Simulation summary

DFT (PBEsol) gives Cu2HoIr3 in P6/mmm, No. 191 (on the lattice of HoCo3Cu2) (remark: doubtful) a mean density of states in a window of roughly ±0.2 eV centred on EF of 1.646 states/eV per atom.
r2SCAN meta-GGA predicts that Mo2NiW2 in P1, No. 1 (-1.5% biaxial strain in the (001) plane) has a mean density of states in a window of roughly ±0.2 eV centred on EF of 0.979 states/eV per atom, a strain energy Es of 6.513 meV atom⁻¹ and a mean in-plane stress (negative in compression) of -4.371 GPa.
r2SCAN meta-GGA gives L12 AuCu3 (+1.2% shear strain between [001] and [110]) a mean nearest-neighbour distance of 2.631 Å, a minimum distance from Cu to its nearest neighbors of 2.631 Å and a maximum distance from Cu to its first-shell neighbors of 2.653 Å.
DFT (PBEsol) gives calcium dioxide in I4/mmm, No. 139 a cell volume per atom of 11.8 Å³ per atom.
HSE06 hybrid DFT predicts that O10SSeSn2 in C2, No. 5 (at 3 GPa) has a theoretical direct gap Eg,dir of 4.474 eV.
r2SCAN meta-GGA predicts that Cu2NiSn4 in R-3m, No. 166 (-1.5% biaxial strain in the (0001) plane) has an out-of-plane strain normal to (0001) of 1.444 %.
r2SCAN+D3(BJ) predicts that germyl chloride in Cmc21, No. 36 (-1% biaxial strain in the (001) plane) has an electron effective mass m* of 0.55 m_0.
PBEsol+DMFT gives CuO7S2 in P-1, No. 2 (at 9 GPa) a largest long-lived d-shell local moment in the paramagnetic state of 0.936 μ_B and a largest unscreened (instantaneous) d-shell local moment of 0.975 μ_B.
r2SCAN+rVV10 predicts that SSe9TiV4 in P3m1, No. 156 (remark: doubtful) has an elastic constant C13 of 16.90 GPa and an elastic constant C33 of 37.09 GPa.
r2SCAN-L gives AuPd2Sn in Pmmm, No. 47 a mean density of states in a window of roughly ±0.4 eV centred on EF of 0.498 states/eV per atom.
vdW-DF-C09 gives 2H-WTe2 in P63/mmc (-1.5% uniaxial strain along [11-20]) a cell volume per atom of 24.6 Å³ per atom.
HSE06 hybrid DFT predicts that La3N2Sn in I4/mmm, No. 139 (at 1 GPa) has a theoretical Eg of 0.00 eV.
BEEF-vdW gives AgAlTe4Zr in I-4, No. 82 a formation energy from the elements of -0.42 eV/atom.
WC gives AgCo3Cu4 in P2/m, No. 10 a magnetization M of 0.59 μB/atom.
HSE06 hybrid DFT predicts that Pd3Se2 in R32, No. 155 has a theoretical Eg of 0.00 eV.
r2SCAN meta-GGA gives Co2Fe6MnNi in I4mm, No. 107 (I4mm order with 71% unlike pairs) (remark: doubtful: the cell isn't fully relaxed) a formation energy from the elements of -0.06 eV/atom.
PET-OMat-S (machine-learned potential) gives Ga3In2N7Sc2 in I4/mmm, No. 139 an elastic constant C44 of 133.4 GPa, a Poisson's ratio (Hill) of 0.242, a polycrystalline P-wave velocity of 6.998 km/s, an isotropic aggregate VS of 4.080 km/s and a Debye temperature (elastic) of 599.2 K.
HSE06 hybrid DFT predicts that ordered RbCuS0.5Te0.5 in Amm2, No. 38 has a formation energy from the elements of -0.79 eV/atom.
DFT (PBEsol) predicts that CdLi2S2Se2Si in Pc, No. 7 has a formation energy from the elements of -0.89 eV/atom.
MACE-MPA-0 (machine-learned potential) predicts that VFeAs2 in Pmc21 has a shear modulus (VRH average) of 66.61 GPa, an E_VRH of 170.0 GPa, a Poisson's ratio (Hill) of 0.276, a polycrystalline P-wave velocity of 5.386 km/s, an isotropic aggregate VS of 2.996 km/s and a Debye temperature (elastic) of 408.7 K.
r2SCAN meta-GGA predicts that Ni3Sn2Sb in P4/mmm (remark: doubtful) has a refractive index at 589 nm of 3.009.
r2SCAN meta-GGA gives Cs2NaNbOF5 in I4mm (-0.5% uniaxial strain along [110]) a mean density of states in a window of roughly ±0.2 eV centred on EF of 0.547 states/eV per atom, a strain energy Es of 0.091 meV atom⁻¹ and a uniaxial stress (tension positive) of -0.237 GPa.
BEEF-vdW gives NbSnPtS6 in R3 a formation energy from the elements of -0.54 eV/atom.
DFT (PBEsol) gives CoHf2Sn2Zr4 in Amm2, No. 38 a bulk modulus B of 122 GPa.
r2SCAN+rVV10 predicts that F2NiPt in R-3m, No. 166 (+1.2% biaxial strain in the (0001) plane) has a magnetization M of 0.50 μB/atom.
PET-OMat-S (machine-learned potential) gives Y2MoO6 in Ccce a lowest zone-centre optic mode frequency (negative when imaginary) of -44.87 cm-1.
r2SCAN+rVV10 predicts that W8SiC3 in R-3m has a mean density of states in a window of roughly ±0.4 eV centred on EF of 0.570 states/eV per atom.
HSE06 hybrid DFT predicts that Sn3Ge5Se8 in Cm (Cm order with 75% unlike pairs) has a theoretical Eg of 1.28 eV.
r2SCAN+D3(BJ) gives Nb2SnMoSe8 in Pmm2 a theoretical Eg of 0.00 eV.
DFT-LDA predicts that IrO8Ti2W in Cmm2, No. 35 has a mean density of states in a window of roughly ±0.4 eV centred on EF of 0.238 states/eV per atom.
HSE06+D3 predicts that AlI6Sb in C2/m, No. 12 has a cell volume per atom of 46.2 Å³ per atom. When it is measured, the volume is 43.04 Å³/atom (diffraction).
rVV10 gives C14H14B2N2O12Pt in P-1, No. 2 (at 6 GPa) (remark: doubtful: the cell isn't fully relaxed) a cell volume per atom of 8.2 Å³ per atom. When C14H14B2N2O12Pt (P-1) at ambient pressure is measured, the volume is 9.90 Å³/atom (173 K, diffraction).